DFT results

ordered Rb0.5K0.5BrF [Cmcm, no. 63], -1.5% biaxial strain in the (100) plane | PBEsol+D3(BJ) | volume per atom: 23.1 Å3/atom
ordered NbGe0.25Sn0.75 [P-43m, no. 215] | DFT-r2SCAN | volume per atom: 29.4 Å3/atom
NbNiSn [F-43m, no. 216], at 1.5 GPa | DFT-PBEsol (remark: without LO-TO splitting) | highest phonon wavenumber at q = 0 (without LO–TO splitting): 228 cm⁻¹
BeCd3Te4 [Amm2, no. 38] | PET-OMat-S (machine-learned potential) | average κ_L at 300 K: 2.739 W m-1 K-1 | Tr(κ_L)/3 at 300 K with zero isotopic mass variance: 2.782 W m-1 K-1
Sc4In3N7 [Immm, no. 71] | DFT-PBEsol | minimum optical phonon frequency ω_min at the Γ point (imaginary modes negative): 85.55 cm⁻¹ | mean clamped-ion dielectric constant: 9.367 | average κ_L at 300 K: 10.49 W m-1 K-1 | Tr(κ_L)/3 at 300 K with zero isotopic mass variance: 10.49 W m-1 K-1 | static refractive index n(0) averaged over directions: 3.061
ordered CuIn0.5Ga0.5Te2 [I-42m, no. 121] | N12 | isotropic shear modulus μ (Hill approximation): 22.95 GPa | isotropic Young's modulus in the Voigt–Reuss–Hill (VRH) scheme: 59.51 GPa | c11: 68.49 GPa | c12: 39.08 GPa | c13: 38.95 GPa | c33: 68.02 GPa
CaMgAl [Imma, no. 74] | DFT-HSE06 | calculated E_g: 0.00 eV
Ba2As [Fm-3m, no. 225] | DFT-r2SCAN | bulk elastic modulus: 29 GPa
Hf4CoAl [I422, no. 97] | DFT-HSE06 | D(E) averaged from about 0.2 eV below to about 0.2 eV above E_F: 0.632 states/eV per atom
rhombohedral LaFeO3 [R-3c, no. 167], +2.4% biaxial strain in the (0001) plane | r2SCAN+rVV10 | D(E) averaged from about 0.2 eV below to about 0.2 eV above E_F: 0.127 states/eV per atom | spin polarization near the Fermi level: -10.87 % | maximum local spin moment: 4.067 Bohr magnetons | strain-induced change in total energy: 14.35 meV per atom | ⟨σ_∥⟩ (tension positive): 8.094 GPa; vs measured: unstrained LaFeO3 (Pnma): ordered moment = 3.77 μB (powder, for Fe, time-of-flight neutron diffraction)
TiNbGaC [P63mc, no. 186] | DFT-HSE06 | volume per atom: 13.8 Å3/atom
ordered Mg0.25Cd0.5Zn0.25 [Fm-3m, no. 225] | DFT (LDA) (remark: doubtful: the cell is unstable against strain in DFT) | c11: 46.81 GPa | c12: 73.05 GPa | c44: 9.33 GPa